Computed values

| compound | symmetry | case | functional | remark | computed bandgap [eV] | experimental value |
|---|---|---|---|---|---|---|
| ordered Na<sub>0.5</sub>Li<sub>0.5</sub>BeP | #164 | lattice parameters set to NaLiBe<sub>2</sub>As<sub>2</sub> values | hybrid DFT (HSE06) | - | 2.42 | - |
| rock-salt ZnO | Fm-3m | -0.75% uniaxial strain along [001] | mBJ | - | 2.80 | unstrained ZnO (P63mc): band gap = 3.2 eV (300 K) |
| CoNi<sub>2</sub>Ga<sub>3</sub> | #123 | under 4 GPa | DFT (LDA) | - | 0.00 | - |
| VAu | P4/nmm | at 16 GPa | hybrid DFT (HSE06) | - | 0.00 | - |
| NbRu | #65 | - | r2SCAN+SOC | - | 0.00 | - |
| MgVRh<sub>2</sub> | #123 | - | hybrid DFT (HSE06) | - | 0.00 | - |
| ordered Mg<sub>0.25</sub>Zn<sub>0.75</sub>Se | #215 | - | DFT-PBEsol | - | 1.48 | - |
| RuCuAl<sub>6</sub> | #65 | - | TASK | - | 0.00 | - |
| ceria (CeO<sub>2</sub>) | #225 | - | WC | - | 1.89 | band gap = 3.2 eV (cubic) |
| KNa<sub>2</sub>POS<sub>3</sub> | #8 | - | hybrid DFT (HSE06) | - | 4.21 | - |
| SrO2 | C2/c | -2.25% biaxial strain in the (001) plane | GLLB-SC | - | 5.52 | - |
| CsAuBr2 | #12 | - | DFT (r2SCAN) | - | 3.69 | - |
| Ga2BP3 | P3m1 | +2.4% uniaxial strain along [0001] | B3LYP | - | 2.09 | - |
| TaNb<sub>3</sub>AsN<sub>3</sub> | #25 | - | hybrid DFT (HSE06) | - | 0.00 | - |
| RbCu<sub>4</sub>S<sub>3</sub> | #123 | - | HISS | - | 0.00 | - |
| Sn2HfF8 | C2/m | - | DD-r2SCANH+SOC | - | 6.76 | - |
| 3R-WSe<sub>2</sub> | #160 | - | rVV10 | - | 0.95 | WSe2 (2H): band gap = 1.2 eV (indirect, bulk) |
| ZnZrO3 | R-3 | - | PBE0 | - | 6.43 | - |
| NOF | #19 | - | HSE06+D3(BJ) | doubtful: it relaxed to a cell whose proportions differ from the given one's by over 8% | 5.31 | - |
| B<sub>5</sub>N<sub>2</sub>PAs<sub>2</sub> | #8 | - | hybrid DFT (HSE06) | - | 1.43 | - |
| PtRuCuAl<sub>3</sub> | #25 | - | hybrid DFT (HSE06) | - | 0.00 | - |
| InAl<sub>2</sub>Te<sub>3</sub> | #12 | - | DD-r2SCANH | - | 2.19 | - |
| NaCuHgSnSSe<sub>3</sub> | #1 | - | TASK | - | 0.57 | - |
| MgZn2O3 | I4/mmm | at 4.5 GPa | BLYP+D3(BJ) | - | 1.87 | MgZn2O3 (alloy, P63mc): band gap = 3.99 eV (film, optical transmission) |
| Mg3ZnO4 | P4/nmm | -2.25% biaxial strain in the (001) plane, other dimensions held | hybrid DFT (HSE06) | - | 4.66 | - |
| ordered Ga<sub>1.5</sub>Al<sub>1.5</sub>P<sub>2</sub>Bi | #25 | lattice parameters set to Ga<sub>3</sub>Al<sub>3</sub>P<sub>4</sub>Sb<sub>2</sub> values | hybrid DFT (HSE06) | - | 0.81 | - |
| ordered Ge<sub>0.5</sub>Si<sub>0.5</sub>C | #187 | +0.5% [11-20] uniaxial strain | r2SCAN+rVV10 | - | 1.70 | - |
| LiLa2CuO2S2 | P-4m2 | - | evGW0@r2SCAN | - | 3.53 | - |
| alpha-SnS | - | (001)-plane biaxial strain: +3% | GW (G₀W₀@r2SCAN) | - | 1.62 | unstrained SnS (orthorhombic, Pnma): band gap = 1.08 eV |
| NaLaIn2Br6 | R3 | - | GW (G₀W₀@r2SCAN) | - | 5.60 | - |
| MgV<sub>2</sub>O<sub>6</sub> | #12 | +1.6% equibiaxial strain in (001), other strain components zero | hybrid DFT (HSE06) | doubtful: this method may have relaxed the cell to another structure than the given one | 4.12 | - |
| Mg2Hg2ZnS5 | Cm | - | BLYP+D3(BJ) | - | 1.36 | - |